compound  symmetry  measured  method  bulk modulus [GPa]
CsHf$_{8}$N$_{10}$  P2$_{1}$/m  -  r2SCAN+rVV10  125
NdCoOsSi$_{2}$  I$\bar{4}$m2  -  DFT (r2SCAN)  150
Mg$_{3}$Hf$_{5}$O$_{13}$  P1  -  DFT (r2SCAN)  159
Sr$_{4}$AsTe$_{2}$Br  I4/mmm  -  r2SCAN+rVV10  35
InGaS$_{3}$  R3m  -  r2SCAN+rVV10  43
MnTi2N3  Cm  -  DFT (r2SCAN)  216
Ba$_{2}$Bi  I4/mmm  -  DFT-PBEsol  23
InTiMo$_{2}$O$_{6}$  Amm2  -  DFT (r2SCAN)  71
Ag$_{3}$Al$_{5}$S$_{9}$  Cc  -  r2SCAN+rVV10  57
Ag$_{3}$O  P$\bar{3}$1m  -  DFT (r2SCAN)  113
Ta$_{2}$WAu  Fm$\bar{3}$m  -  DFT (r2SCAN)  235
NaSnP  R-3m  -  r2SCAN+rVV10  41
SrIr$_{3}$GaAl$_{2}$  P4/nmm  -  r2SCAN+rVV10  72
WO$_{3}$  P2$_{1}$/c  -  DFT (r2SCAN)  47
NbP  P-6m2  NbP (I41md): bulk modulus 207 GPa (synchrotron XRD in a diamond anvil cell)  DFT (r2SCAN)  192
Fe$_{5}$Si  P$\bar{3}$m1  -  DFT (r2SCAN)  175
Ga$_{7}$RhTi$_{8}$O$_{28}$  P1  -  DFT (r2SCAN)  86
Hg(OH)F  P2$_{1}$2$_{1}$2$_{1}$  -  r2SCAN+rVV10  48
Cs2K2PdTe2Cl2  Pbam  -  r2SCAN+rVV10  24
RbLiO  Cmce  -  r2SCAN+rVV10  38
Ir$_{2}$TaMo$_{3}$N$_{3}$  P6$_{3}$mc  -  DFT (r2SCAN)  339
CaP2O6N2H6  P-3  -  r2SCAN+rVV10  50
Y$_{7}$Ga$_{16}$Sb  P6/mmm  -  DFT (r2SCAN)  78
WPd  Pmma  -  DFT-PBEsol  282